Simulation summary

- HfZrN2 (space group P-6m2): PET-MAD-S 1.6 (machine-learned potential) lowest optical phonon at the zone centre (negative if imaginary) 154.0 cm⁻¹
- ordered AlP₀.₅Sb₀.₅ (space group R3m): DFT (PBEsol) lowest optical phonon at the zone centre (negative if imaginary) 71.14 cm⁻¹
- ZrSiO4 (space group Ima2): MACE-MPA-0 (machine-learned potential) volume 26 Å³ per atom; vs experiment: ZrSiO4 (I41/amd): volume 10.95 Å³/atom (diffraction)
- Cd2SSe (space group P-4m2), +2.4% shear strain between [100] and [001]: Stillinger-Weber (force field) lowest optical phonon at the zone centre (negative if imaginary) 118.0 cm⁻¹
- tetragonal PbTiO₃ (space group P4mm), +1.2% isotropic strain within the (100) plane: GW (G0W0@PBE) theoretical band gap 3.3 eV
- cubic NbC: r2SCAN meta-GGA density of states within about 0.2 eV of the Fermi level 0.354 states/eV per atom, mean Fermi velocity 8.450 10⁵ m/s
- Ti₃MoSi₃Ge (space group Pmm2), (100) in-plane biaxial strain of +2.4%, no out-of-plane cell relaxation: DFT-LDA density of states within about 0.2 eV of the Fermi level 0.648 states/eV per atom
- TaNbNi6 (space group Pmm2), +1.5% biaxial strain in the (100) plane: rSCAN theoretical band gap 0.0 eV